DFT results

| compound | space group | method | atomic volume [Å3/atom] | measured |
|---|---|---|---|---|
| AuSn | P21/m | GGA-PBEsol | 21.4 | AuSn (P63/mmc): volume 22.35 Å³/atom (diffraction) |
| Se3Y2 | P21/m | r²SCAN+rVV10 | 28.9 | - |